DFT results

CdBa₂Se₂F₂ in P4̄m2 by DFT-LDA → volume 23.5 Å³ per atom
AlAgSe₂ in P3m1, in the AgAlS₂ lattice by HSE06 hybrid DFT → calculated band gap 1.90 eV [experiment: unstrained AlAgSe2 (chalcopyrite, I-42d): band gap 2.55 eV]
Y2PdNiAl4 in Amm2, on the lattice of Y2PdAuAl4 by OFR2 → density of states within about 0.2 eV of the Fermi level 0.498 states/eV per atom
MgO in P3m1, sheared by +2.4% between the [11̄00] and [112̄0] axes by HSE06 hybrid DFT → calculated smallest direct gap 5.217 eV [experiment: unstrained MgO (Fm-3m): band gap 7.77 eV]
MgNi₂FeN in P4/mmm by r2SCAN meta-GGA → energy of formation -0.15 eV per atom
Mg2PdIn in P4/mmm by DFT (PBEsol) → energy of formation -0.38 eV per atom
InTa₃ in P4/mmm, +1.6% axial strain in the [001] direction by DFT (PBEsol) → calculated band gap 0.00 eV
Co₂LuGe₂ in I4/mmm, -1.5% axial strain in the [001] direction by HSE06 hybrid DFT → volume 14.9 Å³ per atom
Ta4GaZnC2 in P-6m2 by SOGGA → volume 14.0 Å³ per atom
2H-SiC, biaxial ε∥ = +0.75%, (112̄0) plane by PET-OMAD-S (machine-learned potential) → mean lattice thermal conductivity at 300 K 430.6 W/(m K), lattice thermal conductivity across the c axis at 300 K 458.5 W/(m K), lattice thermal conductivity along the c axis at 300 K 374.9 W/(m K), mean lattice thermal conductivity at 300 K with a single isotope of each element 483.6 W/(m K) [experiment: unstrained SiC (6H, P63mc): thermal conductivity 273 W/(m K) (single crystal, along c, 300 K, semi-insulating); unstrained SiC (hexagonal α, P63mc): thermal conductivity 490 W/(m K) (single crystal, in the basal plane, 298 K); unstrained SiC (α, P63mc): thermal conductivity 490 W/(m K) (300 K)]
Ga₄PAsSb₂ in Pmm2 by HSE06 hybrid DFT → energy of formation -0.31 eV per atom
Ni₂Ca₃O₅ in Immm by DFT (PBEsol) (remark: doubtful; without LO-TO splitting) → top optical phonon 679 cm⁻¹
Mg2TiO4 in C2/m, on the lattice of Mg2HfO4 by HSE06+BSE → binding energy of the lowest direct exciton 1.263 eV, energy of the lowest bright exciton 3.236 eV, refractive index at 589 nm with excitons 2.179 [experiment: unstrained Mg2TiO4 (cubic, Fd-3m): refractive index 1.959 (at 589 nm)]
Al₃CuTi₂ in Cmmm by DFT (PBEsol) → energy of formation -0.40 eV per atom
Al₂AuCuO₄ in P6̄m2, (1+1) SL by GAM → energy of formation -1.52 eV per atom
Pb2MnTeO6 in Fm-3m by vdW-DF2 (remark: not the ground state; doubtful; without LO-TO splitting) → top optical phonon 581 cm⁻¹
Li3YP2 in P-3m1 by WC → calculated band gap 0.17 eV
MgPb2SnTe4 in P2/m by DFT-LDA → volume 30.2 Å³ per atom
RbAgH2Cl4 in I222 by r2SCAN meta-GGA (remark: doubtful) → hole mass (harmonic mean over directions) 3.175 m_e
BiMg₄SbN₆ in Cm by B3LYP → calculated band gap 2.44 eV
MoB₃ in R3̄m by HSE06 hybrid DFT (remark: doubtful: it includes the strain energy of another functional's geometry) → energy of formation -0.34 eV per atom
Ca2H2O2ClBr in P3m1 by DFT (PBEsol) (remark: without LO-TO splitting) → top optical phonon 3596 cm⁻¹
Al₃Rh₂Nb in P4/mmm by PET-MAD-S 1.6 (machine-learned potential) → bulk modulus 167 GPa
Li2TiO3 in Imm2 by r2SCAN meta-GGA → volume 8.6 Å³ per atom [experiment: Li2TiO3 (C2/c): volume 8.86 Å³/atom (diffraction)]